Compound  Space group  Case  Method  Volume [Å^3/atom]  lab value
NbCo2Ga  I4/mmm  -  GGA-PBEsol  12.7  NbCo2Ga (Fm-3m): volume = 13.17 Å³/atom (diffraction)
PdB4  R-3m  -  TM  8.1  -
TiAu₄Ag  C2/m, No. 12  -  SevenNet-0 (machine-learned potential)  17.7  -
Mo₂C  P-3m1, No. 164  -  SG4  12.3  -
LiAuSi₂  P-6m2, No. 187  -  r²SCAN  31.1  -
vacancy-ordered double perovskite Cs₂HfBr₆  Fm-3m, No. 225  -  GGA-PBEsol  34.8  -
TiTaCr₄  F-43m, No. 216  +2% (110) biaxial strain  HSE  13.4  -
Ta8Hg  I4/mmm  -  r²SCAN  18.2  -
rocksaline MgMoN₂  -  -1% axial strain in the [0001] direction  TM  9.6  unstrained MgMoN2 (P63/mmc): volume = 9.68 Å³/atom (298 K, diffraction)
InGa₃NP₂As  Pmm2, No. 25  +1.5% (001) biaxial strain  GGA-PBEsol  19.6  -
SrAgCuSi₂  F222, No. 22  -  HSE  19.0  -
PbSi5C6  P-4m2  -  PET-OMat-S (machine-learned potential)  11.6  -
Hf2NbSe6  R-3  -  rev-vdW-DF2  23.8  -
CdAsP  I2₁2₁2₁, No. 24  -  r²SCAN  23.9  -
Mn₂RuAl₂Ga  I4mm, No. 107  -  GGA-PBEsol  12.8  -
Rh₂Co₃  I4/mmm, No. 139  -  PET-OMat-S (machine-learned potential)  12.3  -
CaRuZn  Imma, No. 74  -  optB86b-vdW  17.9  -
HfTiGaC  P-3m1  -  PET-OMAD-S (machine-learned potential)  14.7  -
Y2ZrC3  I4/mmm  -  BEEF-vdW  15.2  -
Ca₂FeCo₃Si₂P₂  C2, No. 5  -2.4% (001) biaxial strain  optB88-vdW  14.1  -
BaPdGa  P-6m2, No. 187  -  HSE  27.6  -
TiNbCN  P2₁/m, No. 11  -  r2SCAN+D3(BJ)-ATM  10.4  -
NiAuIn  Imma, No. 74  +1% axial strain in the [010] direction  HISS+SOC  18.1  -
NaTaOCl4  C2  -  SevenNet-0+D3(BJ) (machine-learned potential)  22.4  -